At the HSE06 hybrid DFT level, rhombohedral La4Ti3O12 in R-3 shows a theoretical bandgap of 4.6 eV. In experiments on La4Ti3O12 (R-3), the optical gap is 3.9 eV (at an unstated temperature, from a diffuse-reflectance Tauc plot, on a powder).
At the r2SCAN meta-GGA level, a (110) slab of tetragonal TiAgZnIn in P4mm (8.4 Å thick) shows a mean nearest-neighbor separation of 2.744 Å, a film thickness (nucleus to nucleus) of 6.815 Å and a shortest interatomic distance of 2.665 Å.
At the HSE06 hybrid DFT level, a (100) slab of tetragonal TaNbSn in I4mm (8.8 Å thick) shows a mean density of states in a window of roughly ±0.2 eV centred on EF of 0.509 states/eV per atom.
At the r2SCAN meta-GGA level, a (11-20) slab of trigonal AgMnSe2 in P-3m1 (3.8 Å thick) shows a surface energy σ of 0.3 J/m².